Task: estimate the r2SCAN result for the (010) facet of monoclinic CaAg$_3$Ga$_3$ (P2$_1$/m, monoclinic) (6.5 Å film).
Answer: electron work function 3.88 eV

Task: estimate the LDA result for the (001) facet of monoclinic RbAgS$_3$ (C2/c, monoclinic) (10.5 Å film).
Answer: electron affinity (EA) 2.94 eV

Q: What does r2SCAN give for V$_{Cu}^{0}$ in tetragonal Pd$_2$CuSn (P4/mmm, tetragonal) (32-atom cell, from the pure elements)?
A: The defect formation enthalpy ΔH$_f$ is 0.31 eV.

Q: What does PBEsol give for the (100) surface of Ir3Zn (I4/mmm) (3.8 Å film)?
A: The DOS within ~0.2 eV of E$_F$ is 0.913 states/eV per atom.

Task: estimate the AM05 result for Ba2YCu4O8 (Cmmm).
Answer: DOS within ~0.4 eV of E$_F$ 0.242 states/eV per atom

Task: estimate the PBEsol result for the (001) surface of RhNi4Cu4 (I4/mmm) (5.3 Å film).
Answer: net magnetic moment μ 0.39 Bohr magnetons per atom

Q: What does WC give for the (110) surface of Au3Cu2 (I4/mmm) (6.0 Å film)?
A: The DOS within ~0.2 eV of E$_F$ is 0.315 states/eV per atom.

Task: estimate the BEEF-vdW result for I$_{Se}$ (next to 3 Nb) in hexagonal NbMo$_3$S$_4$Se$_4$ (P$\bar{6}$m2, hexagonal) (1 in 16).
Answer: DOS within ~0.4 eV of E$_F$ 0.211 states/eV per atom

Q: What does PBEsol give for Bi$_{Sb}$ in double perovskite Ba$_2$ScSbO$_6$ (1 in 4)?
A: The computed largest energy gap near the Fermi level is 1.960 eV and the computed electronic gap between occupied and empty levels is 1.960 eV.
Experiment gives undoped Ba2ScSbO6 (Fm-3m) a band gap of 4.2 eV (powder, diffuse reflectance).

Q: What does r2SCAN give for cubic TiAuTl (F$\bar{4}$3m, cubic)?
A: The G$_H$ is 34.68 GPa, the E$_{VRH}$ is 94.22 GPa, the C11 is 142.5 GPa, the C12 is 95.02 GPa, the C44 is 44.70 GPa and the VRH Poisson's ratio is 0.358.

Q: What does PET-OMat-S (machine-learned potential) give for tetragonal LaNi$_4$Si$_2$ (I4/mcm, tetragonal)?
A: The lowest zone-center optical phonon frequency (negative if imaginary) is -55.66 cm-1.

Q: What does HSE06 give for tetragonal Ti$_4$Mo$_3$Al$_9$ (P4/mmm, tetragonal)?
A: The DOS within ~0.4 eV of E$_F$ is 0.444 states/eV per atom.

Task: estimate the LDA result for Zn$_{In}$ in monoclinic Ca$_5$In$_2$ (C2/c, monoclinic) (1 in 8) (remark: doubtful: it includes the strain energy of another functional's geometry).
Answer: substitution energy E$_{sub}$ 1.57 eV

Task: estimate the r2SCAN result for trigonal LaNi$_3$GaB (P$\bar{3}$1m, trigonal).
Answer: unit cell dimension a 5.353 angstrom and lattice parameter c 6.603 angstrom

Q: What does HSE03 give for Hg$_{Ga}$ (3-fold site) in hexagonal Ba$_5$Ga$_5$Sn (P$\bar{6}$m2, hexagonal) (1 in 20)?
A: The DOS within ~0.4 eV of E$_F$ is 0.313 states/eV per atom.

Task: estimate the PBEsol result for orthorhombic IrCoRhAl$_4$ (Amm2, orthorhombic).
Answer: ΔH$_f$ -0.74 eV atom⁻¹

Q: What does mBEEF give for tetragonal UPdSb$_2$ (P4/nmm, tetragonal)?
A: The DOS within ~0.4 eV of E$_F$ is 0.894 states/eV per atom and the largest single-site spin moment (m$_{max}$) is 2.179 μ_B.

Q: What does PBEsol give for triclinic HfNb$_3$In$_2$ (P1, triclinic) (remark: doubtful: it relaxed to a cell whose proportions differ from the given one's by over 8%)?
A: The DOS within ~0.4 eV of E$_F$ is 0.772 states/eV per atom, the G$_H$ is 45.86 GPa, the E$_{VRH}$ is 124.2 GPa, the frequency of the highest optical mode at Γ in the computed cell is 223.5 cm-1, the mixing enthalpy with respect to Cmcm Nb$_2$In and Cmcm Hf$_2$In is 20.41 meV/atom and the VRH Poisson's ratio is 0.354.

Task: estimate the r2SCAN result for monoclinic Ca$_3$Zn$_4$ (C2/m, monoclinic).
Answer: DOS within ~0.4 eV of E$_F$ 0.642 states/eV per atom

Task: estimate the M06-SX result for Sc2SiSe (R-3m).
Answer: computed band gap 0.00 eV

Task: estimate the r²SCAN+SOC result for Cu$_{Ag}$ in tetragonal Ba$_4$Rh$_2$Ag (I$\bar{4}$2d, tetragonal) (1 in 4).
Answer: substitution energy E$_{sub}$ 0.63 eV

Task: estimate the PBEsol result for V$_{Fe}^{0}$ (site 2 of 3) in tetragonal Fe$_7$Ir (I4/mmm, tetragonal) (32-atom cell, Ir-rich).
Answer: defect formation enthalpy ΔH$_f$ 2.24 eV

Task: estimate the PET-OMat-S (machine-learned potential) result for the (101) facet of tetragonal Y$_3$Ge$_2$ (P4/mbm, tetragonal) (3.7 Å film).
Answer: E$_{surf}$ 1.27 J/m²

Q: What does PBEsol+DMFT give for V$_{Fe}^{0}$ in trigonal Fe$_2$Ni$_7$ (P$\bar{3}$1m, trigonal) (27-atom cell)?
A: The long-time d-shell moment in the paramagnet (maximum over sites) is 2.604 μ_B and the maximum equal-time d-shell moment is 2.808 μ_B.

Q: What does r²SCAN+rVV10 give for the (010) surface of Ba6PtS5 (C2/m) (13.4 Å film)?
A: The electron affinity (EA) is 1.92 eV.

Q: What does HSE06 give for the (10$\bar{1}$0) facet of hexagonal Mg$_2$Ni$_3$In (P6$_3$/mmc, hexagonal) (8.8 Å film) (remark: doubtful: it includes the strain energy of another functional's geometry)?
A: The E$_{surf}$ is 1.36 J/m².

Q: What does SG4 give for Sb$_{Te}$ in monoclinic TaPt$_2$Se$_5$Te (Cm, monoclinic) (1 in 6) (remark: doubtful: it includes the strain energy of another functional's geometry)?
A: The substitution energy E$_{sub}$ is 0.25 eV.

Task: estimate the HSE06 result for a slab cut parallel to the (001) plane of ZrTiSn (about 8 Å thick (on the ordered crystal's own axes), with Ga for the outermost Sn) (remark: doubtful: this k-mesh is coarse for a metal).
Answer: electron work function 3.47 eV

Q: What does PBEsol give for the (10$\bar{1}$0) facet of 4H-SiC (10.7 Å film, hydrogen-capped)?
A: The ionization energy is 4.97 eV.

Q: What does r2SCAN give for orthorhombic Hf$_3$Zr$_6$N (Cmc2$_1$, orthorhombic)?
A: The unit cell dimension a is 9.723 angstrom, the b-axis lattice constant is 16.95 angstrom and the lattice parameter c is 5.141 angstrom.

Task: estimate the PBEsol result for tetragonal Zn$_2$SiGeP$_4$ (I$\bar{4}$, tetragonal).
Answer: m$_e$* 0.48 m_0

Q: What does GFN1-xTB (tight binding) give for Sb$_{Ge}$ (site 4 of 7) in tetragonal Ge$_{13}$C (I$\bar{4}$m2, tetragonal) (1 in 26)?
A: The DOS within ~0.4 eV of E$_F$ is 0.163 states/eV per atom.